At the DFT-PBEsol level, NbSb2 [C2/m] shows a volume per atom of 22.2 A^3/atom. Experimentally, NbSb2 (C2/m) has a volume of 22.35 Å³/atom (diffraction).
According to DFT-PBEsol, Nb₆O₃Si₂C [No. 5] has a volume per atom of 12.7 A^3/atom.
According to DFT-r2SCAN, CaBaHfZrO₆ [No. 6] has a volume per atom of 14.1 A^3/atom.
At the PET-OMAD-S (machine-learned potential) level, Li₄SrP₂ [No. 166] shows a volume per atom of 17.3 A^3/atom.